Crystal  Symmetry  System  experimental value  Functional  Remark  Result
L12 CoPt3  -  -  volume = 14.06 Å³/atom (diffraction)  GGA-PBEsol  -  mean atomic volume 14.0 Å³/atom
AlB4N5  I-4  -  -  PET-MAD-S 1.6 (machine-learned potential)  -  elastic stiffness constant C44 331.1 GPa; ν_VRH 0.202; HV (empirical estimate) 41.38 GPa; vL (polycrystal) 14.48 km s⁻¹; polycrystalline transverse sound velocity 8.855 km s⁻¹; Debye temperature derived from elastic moduli 1547 K
Te  P3_121  -  volume = 33.94 Å³/atom (diffraction)  r²SCAN  -  mean atomic volume 36.2 Å³/atom
C2Cl4S2  P21/c  -  -  GW (G₀W₀@PBEsol)  -  calculated VBM–CBM gap 5.01 eV
ordered Hf0.75Zr0.25N  Pmm2  using the Hf3TiN4 cell parameters  -  HSE03+SOC  -  N(E) within ~0.2 eV of EF 0.188 states/eV per atom
Ag2CdSnTe4  I-42m  -  -  LDA  doubtful: it includes the strain energy of another functional's geometry  formation energy -0.11 eV/atom
Hf2GaC  R-3m  uniaxial [11-20] strain of +0.75%  -  r²SCAN  -  wavenumber of the lowest-lying optical phonon at the Brillouin zone centre (negative if imaginary) 117.9 1/cm
Ca2IrGaN  P4/mmm  -  -  HSE12+SOC  -  mean atomic volume 19.0 Å³/atom
InAl7N5P3  Pm  -  -  AM05  -  mean atomic volume 14.3 Å³/atom
BaEuIr2Ge6  Amm2  -  -  r²SCAN  -  N(E) within ~0.2 eV of EF 0.537 states/eV per atom; spin polarisation near the Fermi level 35.00 %; Voigt–Reuss–Hill shear modulus 48.33 GPa; VRH Young's modulus 124.0 GPa; maximum site-projected spin moment 6.801 Bohr magnetons; ν_VRH 0.283
Ba3SrAg4Se6  Cm  -  -  r²SCAN+D3(BJ)-ATM  -  direction-averaged hole mass mh (harmonic mean) 0.503 m_0
Cs3KLi2P2  Pm  +3.38% shear strain between [001] and [010]  -  AM05  -  E_strained − E_unstrained 0.790 meV per atom; shear stress σs 0.221 GPa
ordered Cd0.625Hg0.375S  P3m1  -3% equibiaxial strain in (0001), other strain components zero  -  HSE  without LO-TO splitting  highest-frequency Γ mode without LO–TO splitting 322 1/cm
BiSF  P6_3mc  -  -  HSE  -  calculated VBM–CBM gap 2.35 eV
ordered In1.5Ga0.5NAs  Cm  (010) biaxial strain, ε = -1%  -  GGA-PBEsol  without LO-TO splitting  highest-frequency Γ mode without LO–TO splitting 546 1/cm
Hf2CuPd  Fm-3m  -  -  GGA-PBEsol  -  wavenumber of the lowest-lying optical phonon at the Brillouin zone centre (negative if imaginary) 81.88 1/cm
hexagonal InGaO3  P6_3/mmc  P = 3 GPa  InGaO3 (P63/mmc) at ambient pressure: a = 3.31, c = 12.039 Å (diffraction)  r²SCAN  -  lattice constant a 3.305 Å; c-axis lattice parameter 11.98 Å; ρ_calc 6.812 g cm⁻³; average distance from each atom to its closest neighbor 1.978 Å; average nearest-neighbor distance at the 5-coordinate Ga site 1.924 Å
ordered AuTlI1.5Br2.5  P1  -  -  r²SCAN  -  calculated VBM–CBM gap 0.55 eV
MnAu2Ga  Fm-3m  uniaxial [110] strain of -1.2%  -  HSE  -  magnetization M 1.12 Bohr magnetons per atom
Ag3Ga  Pm-3m  -  -  SCAN  -  formation energy 0.03 eV/atom
FeZn2Cu  P4/mmm  -  -  r²SCAN  -  magnetization M 0.66 Bohr magnetons per atom
Mg2Si  P4/nmm  -  -  GGA-PBEsol  -  basal-plane resistivity due to electron-phonon scattering at 300 K 25.41 uOhm cm; phonon-limited electrical resistivity ρc at 300 K 58.39 uOhm cm; λe-ph 0.528; electronic mean free path at T = 300 K 6.281 nm
Fe2CrCSn  P4/mmm  -  -  r²SCAN+rVV10  -  magnetization M 1.30 Bohr magnetons per atom
Nb2CrMn  Fm-3m  uniaxial [001] strain of +1%  -  r²SCAN  -  wavenumber of the lowest-lying optical phonon at the Brillouin zone centre (negative if imaginary) 227.6 1/cm